Calculated properties

[HISS] orthorhombic Y₂AgSe in Cmcm, (001) surface, 4.1 Å slab: vacuum work function = 3.15 eV
[SG4] D024 ZrPt₃, (0001) surface, 6.9 Å slab: vacuum work function = 4.94 eV
[HSE12s] orthorhombic HfMoN₂ in Pnma, (100) surface, 10.9 Å slab: vacuum work function = 4.48 eV
[r2SCAN meta-GGA] Cu2SnTe3 in Imm2, (100) surface, 8.6 Å film: vacuum work function = 5.12 eV
[HSE06 hybrid DFT] HfNb2Mo8 in C2/m, (001) surface, 13.7 Å film: vacuum work function = 3.65 eV
[HSE06 hybrid DFT] tetragonal TaNbSn in I4mm, (110) surface, 12.4 Å slab: vacuum work function = 4.33 eV
[DFT (PBEsol)] Ca2YZn3, (110) film, about 8 Å thick, with Mg for the outermost Ca: vacuum work function = 3.65 eV
[r2SCAN meta-GGA] SrIr₄Ga₂Ge₄, (001) slab, thickness t ≈ 9 Å (ordered-cell indices), Pb substitution at the outermost Ge sites: vacuum work function = 4.31 eV
[HSEsol] Ti2Rh in I4/mmm, (001) surface, 9.7 Å film: vacuum work function = 4.39 eV
[DFT (PBEsol)] monoclinic Hf₂Ti₂N₃ in C2/m, (001) surface, 10.1 Å slab: vacuum work function = 3.53 eV
[r2SCAN meta-GGA] tetragonal CrNi₄ in I4/m, (110) surface, 11.7 Å slab: vacuum work function = 4.50 eV
[DFT-LDA] cubic zirconium dodecaboride (ZrB₁₂) in Fm3̄m, (001) surface, 11.0 Å slab: vacuum work function = 5.44 eV
[DFT (PBEsol)] SrAu2AgGe, (010) film, about 9 Å thick ({100} on the underlying tetragonal axes), with Si for the outermost Ge: vacuum work function = 3.68 eV
[DFT-LDA] CrNi5 in P4/mmm, (101) surface, 9.5 Å film: vacuum work function = 5.00 eV
[HSE06 hybrid DFT] Sr2CaGa2Ge2 in Immm, (010) surface, 9.2 Å film: vacuum work function = 3.33 eV
[HSE06 hybrid DFT] beta-RbCO₂, (010) surface, 16.9 Å slab (remark: doubtful): vacuum work function = 3.95 eV
[r2SCAN+D3(BJ)] 1T-TaS2 in P-3m1, sheet, 2 layers: vacuum work function = 5.12 eV [measured: TaS2 (P-3m1): work function = 5.2 eV]
[PBEsol+SOC] tetragonal FeIrPt₆ in I4/mmm, (100) surface, 3.9 Å slab: vacuum work function = 5.58 eV
[HSE12s] Sc4S in R-3m, (10-11) surface, 5.8 Å film (remark: doubtful: the cells may differ in a second way, such as a distortion that only some of them made, so their differences needn't come from the stated change): vacuum work function = 3.40 eV
[r2SCAN meta-GGA] cubic Ca₂PdAu in Fm3̄m, (110) surface, 12.5 Å slab: vacuum work function = 2.81 eV
[DFT (PBEsol)] tetragonal PtPd₄Cu₄ in I4/mmm, (001) surface, 5.6 Å slab: vacuum work function = 5.07 eV
[HSEsol] tetragonal TiRuAgAl in I4̄m2, (100) surface, 7.5 Å slab: vacuum work function = 4.21 eV
[BEEF-vdW] orthorhombic TaNbGe in Pnma, (001) surface, 16.9 Å slab: vacuum work function = 4.49 eV
[AM05] tetragonal Au₅Cu₃ in P4/mmm, (110) surface, 8.0 Å slab: vacuum work function = 4.86 eV